Calculated properties

* CaReH9 in P63/mmc: GGA-PBE volume 8 Å³ per atom
* cubic strontium titanate in Pm-3m, +2.4% [111] uniaxial strain: SevenNet-0 (machine-learned potential) volume 12 Å³ per atom [observed: unstrained SrTiO3 (Pm-3m): volume = 11.85 Å³/atom (diffraction)]
* BaSrHf2O6 in P4/mmm: CHGNet 0.3.0 (machine-learned potential) volume 15 Å³ per atom
* BaCoOSe in Cmcm: GGA-PBEsol volume 20 Å³ per atom
* TaTi2VSi4 in Pmmm: GGA-PBE volume 15 Å³ per atom
* lithium iodide in Fm-3m, under 2 GPa: r²SCAN volume 25 Å³ per atom [observed: LiI (Fm-3m) at ambient pressure: volume = 27.00 Å³/atom (diffraction)]
* Ag2GeWSe6 in R3: GGA-PBEsol volume 22 Å³ per atom
* Pt in Fm-3m: GFN1-xTB (tight binding) volume 17 Å³ per atom [observed: volume = 15.08 Å³/atom (diffraction)]
* CoAgCu2 in P4/mmm, under 5 GPa: DFT-LDA volume 12 Å³ per atom
* SrAu2 in P6/mmm: PBE+D3(BJ) volume 25 Å³ per atom [observed: SrAu2 (Imma): volume = 24.15 Å³/atom (diffraction)]
* B2 iron rhodium in Pm-3m: PET-OMat-S (machine-learned potential) volume 14 Å³ per atom [observed: volume = 13.41 Å³/atom (diffraction)]
* La2CuS4 in I4/mmm: GGA-PBEsol volume 21 Å³ per atom [observed: La2CuS4 (P21/c): volume = 21.90 Å³/atom (diffraction)]
* CdZnSe2 in P3m1, biaxially strained by +1% in the (0001) plane: Stillinger-Weber (force field) volume 25 Å³ per atom
* WMo in R-3m, at 3 GPa: GGA-PBE volume 16 Å³ per atom
* RbInS2 in P63/mmc: MACE-MPA-0 (machine-learned potential) volume 26 Å³ per atom [observed: RbInS2 (C2/c): volume = 29.33 Å³/atom (diffraction)]
* Hg8S5Se3 in P3m1, +0.8% [0001] uniaxial strain: Stillinger-Weber (force field) volume 26 Å³ per atom
* HfSi3O8 in Fmm2: GGA-PBE volume 21 Å³ per atom
* BaCaNb2O6 in Amm2: SevenNet-l3i5 (machine-learned potential) volume 14 Å³ per atom
* Hf2ZrV2O10 in R3m: r²SCAN volume 10 Å³ per atom
* Ni2FeClBr5 in P3m1: rVV10 volume 24 Å³ per atom
* A15 Ta3Sb: GGA-PBEsol volume 18 Å³ per atom [observed: volume = 18.24 Å³/atom (diffraction)]
* 3R-copper indium oxide: MACE-MPA-0+D3(BJ) (machine-learned potential) volume 14 Å³ per atom [observed: volume = 13.60 Å³/atom (diffraction)]
* platinum silicide in P63mc: GGA-PBE volume 20 Å³ per atom [observed: PtSi (Pnma): volume = 14.79 Å³/atom (diffraction)]
* Hg4SSe3 in P3m1: GGA-PBEsol volume 28 Å³ per atom
* Li6CSe in P-6m2, under 12 GPa: r²SCAN volume 11 Å³ per atom
* Al3P2As in Imm2: PBE+D3 volume 21 Å³ per atom
* HfNb3O8 in Immm, +3.6% biaxial strain in the (010) plane: MACE-MPA-0 (machine-learned potential) volume 13 Å³ per atom
* Zn6STe5 in Cm: GGA-PBE volume 28 Å³ per atom
* w-boron nitride, biaxially strained by +0.75% in the (0001) plane: PET-OMAD-S (machine-learned potential) volume 6 Å³ per atom [observed: unstrained BN (F-43m): volume = 5.91 Å³/atom (diffraction)]
* Ba2SrSn3O9 in Cmmm: r²SCAN volume 14 Å³ per atom
* NdMn4Co8 in I4/mmm: GGA-PBE volume 12 Å³ per atom
* PdNiGe2 in P21/m, +1% biaxial strain in the (001) plane: GGA-PBEsol volume 15 Å³ per atom